DFT results

C15 CaAl2 (Fd-3m) | vdW-DF2 | average volume per atom 21.9 Å³ per atom; vs experimental value: volume = 21.49 Å³/atom (diffraction)
cubic Laves phase SmRh2 | optB86b-vdW | average volume per atom 17.9 Å³ per atom; vs experimental value: volume = 17.86 Å³/atom (diffraction)
NbFeSb half-Heusler | OFR2 | calculated VBM–CBM gap 0.65 eV; vs experimental value: band gap = 0.41 eV (room-temperature FTIR reflectance)
hausmannite (Mn3O4) | HSEsol | bulk modulus B 154 GPa; vs experimental value: bulk modulus = 137.4 GPa
delafossite CuGaO2 (R-3m) | GGA-PBEsol | ΔHf -1.38 eV atom⁻¹
α-ThC2 (C2/c) | optB86b-vdW | unit-cell parameter a 6.705 Å | b-axis lattice constant 4.241 Å | unit-cell parameter c 6.692 Å | lattice parameter β 103.86 °; vs experimental value: a = 6.691, b = 4.231, c = 6.744 Å (monoclinic C2/c, powder, on the paper's own axes)
Cr1 Cs2 O4 (Pnma) | r2SCANh | unit-cell parameter a 8.440 Å | b-axis lattice constant 6.285 Å | unit-cell parameter c 11.197 Å; vs experimental value: a = 8.363, b = 6.226, c = 11.135 Å (diffraction, on the paper's own axes)
Cu3 Li1 S4 Ti1 (P-43m), structure relaxed at the r²SCAN level | B3LYP | calculated VBM–CBM gap 2.96 eV; vs experimental value: band gap = 2.23 eV (powder, diffuse reflectance)
B4 C1 (Cm) | vdW-DF2 | unit-cell parameter a 8.813 Å | b-axis lattice constant 5.645 Å | unit-cell parameter c 5.098 Å | lattice parameter β 118.94 °
Eu1 K1 S4 Si1 (P21) | B3LYP | unit-cell parameter a 6.682 Å | b-axis lattice constant 6.840 Å | unit-cell parameter c 8.763 Å | lattice parameter β 105.99 °
Eu1 K2 Se5 Si1 (P21/c) | rVV10 | average volume per atom 28.7 Å³ per atom; vs experimental value: volume = 28.44 Å³/atom (171 K, diffraction)
PbB4O7 (Pmn21) | HSE06 hybrid DFT | calculated VBM–CBM gap 5.62 eV
Ga1 Hf1 Ni2 (Fm-3m) | vdW-DF2 | average volume per atom 15.1 Å³ per atom; vs experimental value: volume = 13.81 Å³/atom (diffraction)
cementite (Fe3C) (Pnma) | PET-OMATPES (a learned potential that was trained on r2SCAN), at its own relaxed structure and not DFT's | average volume per atom 9.6 Å³ per atom; vs experimental value: volume = 9.67 Å³/atom (100 K, diffraction)
B4 Nd1 (P4/mbm) | r2SCAN+rVV10 | average volume per atom 10.7 Å³ per atom; vs experimental value: volume = 10.56 Å³/atom (diffraction)
cubic Y2O3, structure relaxed at the r²SCAN level | HISS | calculated VBM–CBM gap 6.42 eV; vs experimental value: band gap = 5.6 eV (cubic)
B3 K1 O5 (P21/c) | vdW-DF-cx | average volume per atom 12.1 Å³ per atom
hcp Tl | LAK | aggregate shear modulus 4.81 GPa | Young's modulus of a randomly oriented polycrystal 13.3 GPa | Poisson coefficient ν in the isotropic approximation 0.388 | C11 24.8 GPa | C12 18.6 GPa | C13 14.9 GPa; vs experimental value: shear modulus = 2.8 GPa (hexagonal), Young's modulus = 7.9 GPa, Poisson's ratio = 0.46 (hcp), C11 = 41.9 GPa (hexagonal, single crystal, 298 K), C12 = 35.4 GPa (single crystal, 300 K), C13 = 29 GPa (single crystal, 300 K, ultrasonic pulse-echo)
monoclinic CaSi2O5 | HSE06+D3 | bulk modulus B 187 GPa; vs experimental value: bulk modulus = 178.2 GPa (titanite A2/a, isothermal, A2/a phase stable above about 0.2 GPa, K' fixed at 4, high-pressure X-ray diffraction)
Ba1 O11 Ti5 (P21/c) | HSE06+D3 | average volume per atom 11.5 Å³ per atom; vs experimental value: volume = 11.77 Å³/atom (diffraction)
perovskite KNiF3 (Pm-3m) | r2SCAN+U | ΔHf -2.67 eV atom⁻¹
cubic Laves phase LuFe2 | AM05 | average volume per atom 14.3 Å³ per atom
HgSO4 (Pmn21) | GGA-PBEsol | average volume per atom 12.8 Å³ per atom; vs experimental value: volume = 12.59 Å³/atom (diffraction)
Ag1 In3 K2 Se6 (C2/c) | r2SCAN0 | ΔHf -1.02 eV atom⁻¹
double perovskite Cs2TlAgBr6 | revPBE+D3 | average volume per atom 35.1 Å³ per atom
MgAl2O4 spinel (Fd-3m) | PBE+D3 | longitudinal sound speed 9.51 km/s | transverse sound velocity 5.27 km/s | Debye temperature θD 811 K; vs experimental value: longitudinal speed of sound = 9.956 km/s (spinel, single crystal, 298 K, natural ordered spinel, isotropic average from single-crystal elastic constants, resonant ultrasound), transverse speed of sound = 5.494 km/s (spinel, single crystal, 298 K, Hill average from single-crystal elastic constants), Debye temperature = 862 K (spinel, single crystal, 298 K, from elastic constants, natural, ordered)
rock-salt RbI | optB88-vdW | average volume per atom 48.9 Å³ per atom; vs experimental value: volume = 49.21 Å³/atom (diffraction)
W5Si3-type Cr5Si3 | vdW-DF2 | spin moment of chromium 0.00 Bohr magnetons | spin moment of silicon 0.00 Bohr magnetons
Se1 Zn1 | BLYP (remark: without LO-TO splitting) | highest optical phonon frequency at Γ 179 cm^-1; vs experimental value: highest zone-centre phonon = 205 cm⁻¹ (zinc blende, powder, 300 K, Raman scattering)
A15 Cr3Ga (Pm-3n) | HSE06+D3 (remark: in its own antiferromagnetic order) | net magnetic moment μ 0.00 μB/atom
cubic vacancy-ordered double perovskite Rb2TeI6 | B3LYP | ΔHf -0.83 eV atom⁻¹
Bi1 I1 Se1 (Pnma) | r2SCAN meta-GGA | average volume per atom 35.1 Å³ per atom; vs experimental value: volume = 32.34 Å³/atom (293 K, diffraction)